DFT results

As measured, WSi2 (I4/mmm) has a Debye temperature of 625 K (single crystal, from elastic constants, from pulse-echo elastic constants at room temperature). According to r2SCAN, from the elastic constants, WSi2 in Fddd has a longitudinal elastic wave velocity of the polycrystalline aggregate of 7.05 km s⁻¹, a polycrystalline shear wave velocity v_s of 4.41 km s⁻¹ and an elastic Debye temperature of 609 K. According to r2SCAN+rVV10, from the elastic constants, LiCa2IBr2ClF in P-1 has a longitudinal elastic wave velocity of the polycrystalline aggregate of 3.03 km s⁻¹, a polycrystalline shear wave velocity v_s of 1.51 km s⁻¹ and an elastic Debye temperature of 156 K.